* ZnFeSi₂O₆ in #15, temperature: 300 K: r2SCAN+U a-axis lattice thermal conductivity 4.1 W/m-K, lattice contribution to the b-axis thermal conductivity 3.9 W/m-K, lattice thermal conductivity along the c axis 7.0 W/m-K
* Ca₅CuO₆ in #12: r2SCAN and HSE06 high-frequency dielectric constant 3.69, ionic dielectric constant 18.9, index of refraction 1.92, birefringence 0.038, optical reflectivity at photon energies below Eg 0.100, αel 17.7 Å³ per formula unit
* YBiS3 in P21/m, holes: r2SCAN + spin-orbit coupling thermoelectric power at 900 K and a carrier density of 1e+18 cm⁻³ 636 μV/K, thermoelectric power at 900 K and a carrier density of 1e+19 cm⁻³ 438 μV/K, thermoelectric power at 900 K and a carrier density of 1e+20 cm⁻³ 248 μV/K, thermoelectric power at 900 K and a carrier density of 1e+21 cm⁻³ 107 μV/K
* zinc-blende GaSb in F-43m: r2SCAN+rVV10 average linear CTE at 100 K 3.4 ppm/°C, average linear CTE at 200 K 5.7 ppm/°C, average linear CTE at 300 K 6.4 ppm/°C, average linear CTE at 400 K 6.6 ppm/°C, average linear CTE at 500 K 6.7 ppm/°C, average linear CTE at 700 K 6.8 ppm/°C [measured: linear thermal expansion coefficient = 6.02 10⁻⁶/K (zincblende, 300 K)]
* NiAs-type manganese monoantimonide: r2SCAN meta-GGA root-mean-square displacement of manganese along the c axis at 298 K 0.087 Å, r.m.s. amplitude of thermal vibration of Mn transverse to the c-axis at T = 298 K 0.099 Å, root-mean-square displacement of antimony along the c axis at 298 K 0.101 Å, r.m.s. amplitude of thermal vibration of Sb transverse to the c-axis at T = 298 K 0.088 Å
* Nd3Au3Bi4 in I-43d, at 600 K: r2SCAN+rVV10 median phonon mean free path for heat conduction 24 nm, median vg of heat-carrying phonons 1.6 km/s, median τph (heat carriers) 12 ps
* ZnBeSe₂ in #122: r2SCAN meta-GGA mean on-site interatomic force constant (IFC) for Zn 107 N/m, mean on-site interatomic force constant (IFC) for Be 115 N/m, mean on-site interatomic force constant (IFC) for Se 156 N/m
* Nb₂TeO₈ in #12: HSE06 hybrid DFT high-frequency dielectric constant 3.79, index of refraction 1.95, birefringence 0.232, optical reflectivity at photon energies below Eg 0.103, αel 17.9 Å³ per formula unit
* MgZrPd2Bi2 in I-42d, at 600 K: r2SCAN meta-GGA median phonon mean free path for heat conduction 37 nm, median vg of heat-carrying phonons 1.9 km/s, median τph (heat carriers) 16 ps
* LiInRh₄O₈ in #216, temperature: 300 K: r2SCAN meta-GGA cubic-to-harmonic force ratio in percent at classical thermal displacements 15, 4ph percentage of the scattering rate of heat-carrying modes 4, tunnelling contribution as a percentage of thermal conductivity 1
* NaBaScSi₂O₇ in #11: r2SCAN meta-GGA volume per atom 13.4 Å³/atom [measured: volume = 13.35 Å³/atom (diffraction)]
* ZnCr2Se2S2 in F-43m: r2SCAN meta-GGA average vibrational frequency of the zinc atoms 149 cm-1, average vibrational frequency of the chromium atoms 230 cm-1, average vibrational frequency of the selenium atoms 172 cm-1, average vibrational frequency of the sulfur atoms 268 cm-1